First-principles data

[HSE06] K3Na2I5 (Immm): calculated band gap = 4.66 eV
[LDA] MnAl12 (Im-3), Cd substituting for Al, 1 in 24 (remark: doubtful: it includes the strain energy of another functional's geometry): substitution energy = 0.66 eV
[N12] NiC4N6 (No. 136), Ga at the Ni position (GaNi), 1 in 4: net spin moment of the cell = 5 μB, largest spin moment on one atom = 1.450 μB
[SOGGA] La-Zn compound LaZn4 (No. 63): volume = 18.6 Å³ per atom; vs measured: volume 20.01 Å³/atom (296 K, diffraction)
[r²SCAN] copper mercury aluminum telluride CuHg2AlTe4 (No. 31): lattice constant a = 8.821 Å, lattice constant b = 7.714 Å, lattice constant c = 7.325 Å
[PBEsol] Nb-V-Cr compound Nb2VCr21 (No. 12): volume = 11.7 Å³ per atom
[PBEsol] Sr4BiTe2Br (No. 139): volume = 35.9 Å³ per atom
[HSEsol] LaV2Si2C (No. 123), Al at the Si position (Al_{Si}), 1 in 8: density of states within about 0.4 eV of the Fermi level = 0.386 states/eV per atom